First-principles data

## Ac2CoSnO6 in C2/m
mTASK results
remark: not the ground state
largest spin moment on one atom: 2.767 μB

## Sr2GdRuO6 in P2_1/c, #14
MS1 results
remark: not the ground state
largest spin moment on one atom: 6.824 μB

## BaAgVTe3(100) surface in P2_1/m, #11, t_film = 7.8 Å
MS1 results
largest spin moment on one atom: 2.083 μB

## Rh2Pd13(010) surface in P-1, #2, t_film = 11.6 Å
r2SCAN results
remark: doubtful
largest spin moment on one atom: 1.496 μB

## V2Sn2S3Se5 in Cm, #8, freestanding sheet, 1 ML
HSE06+D3(BJ) results
largest spin moment on one atom: 1.542 μB

## Cs2MoCl4I2 in I4/mmm, #139
BEEF-vdW results
largest spin moment on one atom: 1.687 μB

## Al14GeP10Sb5 in C2, #5
r2SCAN results
largest spin moment on one atom: 0.135 μB

## MnCr2O8, sheet
r2SCAN results
largest spin moment on one atom: 2.520 μB

## VGeO4 in I41md
PBEsol results
largest spin moment on one atom: 0.988 μB

## Na3SbCo2O6 in C2/m, #12
HSE06 results
largest spin moment on one atom: 2.684 μB
expt.: ordered moment = 1.79 μB (for Co, 1.5 K, neutron powder diffraction)

## La2ZnCrO6 in R-3, #148
PBEsol results
largest spin moment on one atom: 1.685 μB

## Li2MnBr4 in Cmmm, Cd substituting for Li, 1 in 8
r2SCAN results
largest spin moment on one atom: 4.603 μB

## NbMoHfTiO8 in P2, #3
LAK results
largest spin moment on one atom: 2.378 μB

## MgV2O5 in Cmcm, #63
r2SCAN+D3(BJ) results
largest spin moment on one atom: 0.778 μB

## Rb3LaCl6 in R-3, #148, neutral vacant Rb site (site 2 of 2), 30-atom host supercell
PBEsol results
largest spin moment on one atom: 0.120 μB

## KIrF6, (11-20) slab, film thickness ~8 Å, plane indexed on the ordered lattice, Cl replacing the outermost F atoms
HSE06 results
largest spin moment on one atom: 1.259 μB

## double perovskite Ba2ScSbO6, Ge atom occupying a Sb lattice site, 1/4 substitution
HLE16 results
largest spin moment on one atom: 0.133 μB

## NbOI3 in C2, #5, Mo atom occupying a Nb lattice site, 1/6 substitution
rVV10 results
remark: doubtful: the result may have an error that comes from the set-up or the analysis
largest spin moment on one atom: 0.461 μB

## LaFe(11-20) surface in R-3m, #166, t_film = 3.9 Å
HSEsol results
remark: doubtful: the result may owe much to the strain of another method's geometry
largest spin moment on one atom: 2.490 μB

## Fe3O4 in I4_1/amd, #141, As atom occupying an O lattice site, 1/16 substitution
HISS results
largest spin moment on one atom: 4.225 μB

## Li2ReBr6 in P-31m, #162
r2SCAN+rVV10 results
remark: not the ground state
largest spin moment on one atom: 2.198 μB

## KGdPdO3 in C2/m, (100) surface, 18.8 Å film
HSEsol results
largest spin moment on one atom: 6.926 μB

## ReOCl4 in I4, #79
r2SCAN+rVV10 results
largest spin moment on one atom: 0.384 μB

## alpha-NaCoO2(11-20) surface, t_film = 5.8 Å
LDA+U results
largest spin moment on one atom: 2.996 μB